wurtzite-stannite ZnAg2SiS4, under biaxial strain of +1% in the (001) plane by DFT (r2SCAN) -> lattice constant a 7.396 Å, lattice constant b 7.115 Å, lattice constant c 6.394 Å, density 4.318 g/cm³, mean distance to the nearest neighbour 2.261 Å, shortest distance from S to its first shell of neighbours 2.126 Å; vs measured: unstrained ZnAg2SiS4 (monoclinic, Pc): density = 4.366 g/cm³ (calculated from X-ray cell)
barium manganese tungsten oxide BaMnWO6 [P312, #149] by hybrid DFT (HSE06) -> lattice constant a 5.098 Å, lattice constant c 5.741 Å, density 6.066 g/cm³, mean distance to the nearest neighbour 1.984 Å, shortest distance from Ba to its first shell of neighbours 2.691 Å, longest distance from Ba to its first shell of neighbours 2.691 Å
TaVTi4Ga2 [I4/mmm], -2% biaxial strain in the (001) plane by DFT (r2SCAN) -> lattice constant a 5.861 Å, lattice constant c 7.472 Å, density 7.283 g/cm³, mean distance to the nearest neighbour 2.790 Å, shortest distance from Ga to its first shell of neighbours 2.790 Å, longest distance from Ga to its first shell of neighbours 2.930 Å
zinc hafnium nitride ZnHfN2 [P3m1, #156] by DFT (r2SCAN) -> lattice constant a 3.246 Å, lattice constant c 5.281 Å, density 9.369 g/cm³, mean distance to the nearest neighbour 2.028 Å
magnesium bismuth telluride MgBi2Te4 [R-3m, #166] by HSE06+D3 -> lattice constant a 4.334 Å, lattice constant c 41.39 Å, density 7.050 g/cm³, mean distance to the nearest neighbour 3.001 Å
indium gallium aluminum phosphide InGa3Al2P6 [P3m1, #156] by DFT (r2SCAN) -> lattice constant a 3.900 Å, lattice constant c 19.34 Å, density 3.675 g/cm³, mean distance to the nearest neighbour 2.381 Å
Ti4RuPd [P4/mmm] by DFT (r2SCAN) -> lattice constant a 3.078 Å, lattice constant c 9.814 Å, density 7.127 g/cm³, mean distance to the nearest neighbour 2.690 Å, mean distance from Ru to its 8 nearest neighbours 2.653 Å
sodium barium silver bromide NaBa2AgBr6 [R3, #146], pressure: 1 GPa by DFT (r2SCAN) -> lattice constant a 7.789 Å, lattice constant c 18.68 Å, density 4.493 g/cm³, mean distance to the nearest neighbour 2.888 Å, shortest distance from Ag to its first shell of neighbours 2.801 Å, longest distance from Ag to its first shell of neighbours 2.898 Å
cesium lead fluoride CsPb2F5 [I4/mmm, #139] by DFT (r2SCAN) -> lattice constant a 4.731 Å, lattice constant c 13.85 Å, density 6.885 g/cm³, mean distance to the nearest neighbour 2.450 Å
CdI2-type SiS2 by r2SCAN+D3(BJ) -> lattice constant a 3.275 Å, lattice constant c 5.850 Å, density 2.818 g/cm³, mean distance to the nearest neighbour 2.301 Å; vs measured: SiS2 (orthorhombic, Ibam): density = 2.02 g/cm³
LuScS2Br2 [Pmm2] by r2SCAN+D3(BJ) -> lattice constant a 3.840 Å, lattice constant b 5.177 Å, lattice constant c 8.009 Å, density 4.630 g/cm³, mean distance to the nearest neighbour 2.632 Å, mean distance from Br to its 2 nearest neighbours 2.698 Å
gallium aluminum arsenide Ga2Al5As7 [R3m, #160] by DFT (r2SCAN) -> lattice constant a 4.013 Å, lattice constant c 68.78 Å, density 4.147 g/cm³, mean distance to the nearest neighbour 2.456 Å
B3 BeSe, under biaxial strain of -2.4% in the (111) plane by DFT (r2SCAN) -> lattice constant a 5.101 Å, density 4.405 g/cm³, mean distance to the nearest neighbour 2.200 Å, shortest distance from Se to its first shell of neighbours 2.200 Å, longest distance from Se to its first shell of neighbours 2.236 Å, strain normal to the (111) plane 0.945 %; vs measured: unstrained BeSe (sphalerite, F-43m): a = 5.139 Å (298 K), density = 4.315 g/cm³
CdGeN2 [I-42d] by DFT (r2SCAN) -> lattice constant a 4.920 Å, lattice constant c 8.624 Å, density 6.778 g/cm³, mean distance to the nearest neighbour 1.964 Å
intermetallic LaPdZn2Al [Imm2, #44] by DFT (PBEsol) -> lattice constant a 4.085 Å, lattice constant b 4.281 Å, lattice constant c 10.97 Å, density 6.979 g/cm³, mean distance to the nearest neighbour 2.654 Å
1T-NbS2 [P-3m1] by r2SCAN+D3(BJ) -> lattice constant a 3.371 Å, lattice constant c 5.892 Å, density 4.498 g/cm³, mean distance to the nearest neighbour 2.473 Å, mean distance from S to its 3 nearest neighbours 2.473 Å; vs measured: NbS2 (P-3m1): a = 3.42, c = 5.938 Å (film, 293 K, synchrotron powder XRD); NbS2 (phase not stated): density = 4.4 g/cm³
In3CuP2S2 [P-4m2, #115] by DFT (r2SCAN) -> lattice constant a 4.084 Å, lattice constant c 11.25 Å, density 4.726 g/cm³, mean distance to the nearest neighbour 2.458 Å
B2PAs [Pmc21, #26], under biaxial strain of +2.4% in the (001) plane by hybrid DFT (HSE06) -> lattice constant a 3.346 Å, lattice constant b 5.800 Å, lattice constant c 5.402 Å, density 4.039 g/cm³, mean distance to the nearest neighbour 2.016 Å, shortest distance from As to its first shell of neighbours 2.080 Å
zirconium niobium carbide ZrNb3C4 [Pmmm, #47] by DFT (PBEsol) -> lattice constant a 3.176 Å, lattice constant b 4.505 Å, lattice constant c 6.371 Å, density 7.615 g/cm³, mean distance to the nearest neighbour 2.232 Å
intermetallic TaMo8 [I4/mmm, #139], pressure: 1.5 GPa by DFT (r2SCAN) -> lattice constant a 9.480 Å, lattice constant c 3.160 Å, density 11.09 g/cm³, mean distance to the nearest neighbour 2.713 Å, shortest distance from Ta to its first shell of neighbours 2.761 Å, longest distance from Ta to its first shell of neighbours 2.761 Å
sodium lithium beryllium arsenide NaLiBe2As2 [P-3m1, #164] by DFT (PBEsol) -> lattice constant a 3.794 Å, lattice constant c 8.089 Å, density 3.257 g/cm³, mean distance to the nearest neighbour 2.447 Å
Mg5SSe4 [I4/mmm, #139] by DFT (r2SCAN) -> lattice constant a 3.836 Å, lattice constant c 27.08 Å, density 3.912 g/cm³, mean distance to the nearest neighbour 2.664 Å, shortest distance from Se to its first shell of neighbours 2.667 Å, longest distance from Se to its first shell of neighbours 2.787 Å
LaY2Cu [P4mm] by DFT (r2SCAN) -> lattice constant a 3.576 Å, lattice constant c 8.985 Å, density 5.495 g/cm³, mean distance to the nearest neighbour 3.166 Å
Sc2PdAu [Fm-3m] by DFT (r2SCAN) -> lattice constant a 6.681 Å, density 8.759 g/cm³, mean distance to the nearest neighbour 2.893 Å